Q: What does r2SCAN meta-GGA give for InGaTe₂ (indium gallium telluride) (R-3m)?
A: The resistivity times mean free path, ρλ (in the basal plane) is 13.26 10⁻¹⁶ Ω m² and the resistivity times mean free path, ρλ (along c) is 14.19 10⁻¹⁶ Ω m².

Task: estimate the r2SCAN meta-GGA result for AlZn intermetallic (I4₁/amd).
Answer: resistivity times mean free path, ρλ (in the basal plane) 5.924 10⁻¹⁶ Ω m² and resistivity times mean free path, ρλ (along c) 6.700 10⁻¹⁶ Ω m²

Task: estimate the r2SCAN meta-GGA result for MgTiGa₂ intermetallic (P4/mmm).
Answer: resistivity times mean free path, ρλ (in the basal plane) 16.04 10⁻¹⁶ Ω m² and resistivity times mean free path, ρλ (along c) 14.11 10⁻¹⁶ Ω m²

Q: What does DFT (PBEsol) give for Ta4CoSi (I422)?
A: The resistivity times mean free path, ρλ (in the basal plane) is 12.74 10⁻¹⁶ Ω m², the resistivity times mean free path, ρλ (along c) is 15.15 10⁻¹⁶ Ω m², the Poisson's ratio (Hill average) is 0.304, the longitudinal speed of sound in a polycrystal is 5.074 km/s, the transverse speed of sound in a polycrystal is 2.691 km/s and the elastic Debye temperature is 359.3 K.
Experiment gives Ta4CoSi (P4/mcc) a Debye temperature of 346 K (polycrystal, calorimetric, heat capacity at 0.6-10 K).

Task: estimate the r2SCAN meta-GGA result for Nb₂PtNi intermetallic (I4/mmm).
Answer: resistivity times mean free path, ρλ (in the basal plane) 7.503 10⁻¹⁶ Ω m² and resistivity times mean free path, ρλ (along c) 7.998 10⁻¹⁶ Ω m²

Task: estimate the DFT (PBEsol) result for Ba₂Sr₂Pd intermetallic (P4/mmm).
Answer: resistivity times mean free path, ρλ (in the basal plane) 27.73 10⁻¹⁶ Ω m², resistivity times mean free path, ρλ (along c) 37.80 10⁻¹⁶ Ω m², Poisson's ratio (Hill average) 0.268, longitudinal speed of sound in a polycrystal 2.848 km/s, transverse speed of sound in a polycrystal 1.604 km/s and elastic Debye temperature 148.6 K

Task: estimate the DFT (PBEsol) result for VNbC₂ (vanadium niobium carbide) (R-3m).
Answer: resistivity times mean free path, ρλ (in the basal plane) 8.487 10⁻¹⁶ Ω m² and resistivity times mean free path, ρλ (along c) 10.45 10⁻¹⁶ Ω m²

Task: estimate the AM05 result for Cu (Fm-3m) (-2% uniaxial strain along [001]).
Answer: resistivity times mean free path, ρλ (in the basal plane) 6.475 10⁻¹⁶ Ω m², resistivity times mean free path, ρλ (along c) 6.571 10⁻¹⁶ Ω m², energy relative to the unstrained cell 0.751 meV/atom and uniaxial stress, positive in tension -1.180 GPa